Calculated properties

1. C16 NiZr2 (I4/mcm, no. 140), uniaxial strain ε = -1.5% along [100]: DFT-PBE computed band gap 0.00 eV; vs experiment: unstrained NiZr2 (I4/mcm): band gap 0 eV (a metal, no gap)
2. GeSb4SnTe8, nanosheet: DFT-HSE06 computed band gap 0.77 eV
3. Hf3O8Zr (C2/m, no. 12), at 6 GPa: DFT (LDA) computed band gap 3.78 eV
4. BaMgTi2O6 (Pmm2): DFT-PBEsol computed band gap 2.56 eV
5. Y6InGaC2 (Fm-3m), on the lattice of Y6AlGaC2: rev-vdW-DF2 computed band gap 0.00 eV
6. CdSSeZn (P3m1, no. 156), (0001)-plane biaxial strain: +2%: HSE06@PBE computed band gap 1.97 eV; vs experiment: Cd0.5Zn0.5S0.5Se0.5 (wurtzite, P63mc): band gap 2.45 eV (film, 300 K, optical transmission)
7. PbSSeSn, nanosheet, biaxial strain ε∥ = +0.75%: revPBE computed band gap 1.37 eV
8. In3BN4 (P3m1): GW (G0W0 from PBE) computed band gap 0.70 eV